Rb3U4O13 (Cmcm) / r2SCAN+U / volume 15.7 Å3/atom
InSc<sub>2</sub>Cl<sub>5</sub>F<sub>2</sub> (P2/m, no. 10) / r2SCAN+rVV10 / volume 26.1 Å3/atom
FeRuO4 (Cmmm) / r2SCAN+U / volume 10.5 Å3/atom
CoAgS<sub>2</sub> (P6<sub>3</sub>/mmc, no. 194) / r2SCAN+rVV10 / volume 16.9 Å3/atom
Tl<sub>4</sub>Pd<sub>3</sub>MgCs<sub>2</sub> (R-3m, no. 166) / DFT-r2SCAN / volume 30.4 Å3/atom
AgK<sub>2</sub>I<sub>3</sub> (Pnma, no. 62) / HSEsol / volume 38.0 Å3/atom [measured: volume = 38.47 Å³/atom (diffraction)]
Fe<sub>2</sub>Sr<sub>2</sub>O<sub>5</sub> (I4/mmm, no. 139) / r2SCAN+U / volume 13.4 Å3/atom [measured: Fe2Sr2O5 (Ima2): volume = 13.57 Å³/atom (diffraction)]
AlBaLiF<sub>6</sub> (F-43m, no. 216) / r2SCAN0 / volume 13.0 Å3/atom [measured: AlBaLiF6 (P21/c): volume = 12.84 Å³/atom (296 K, diffraction)]
AlMn<sub>2</sub>NaTe<sub>4</sub> (I-42m, no. 121) / r2SCAN+rVV10 / volume 32.1 Å3/atom
ICl<sub>3</sub> (P-1, no. 2) / r2SCAN+rVV10 / volume 29.2 Å3/atom [measured: volume = 29.24 Å³/atom (123 K, diffraction)]
ErSbTe (P4/nmm, no. 129) / DFT-PBE / volume 27.9 Å3/atom
AgSbF<sub>8</sub> (C2/m, no. 12) / DFT-r2SCAN / volume 14.4 Å3/atom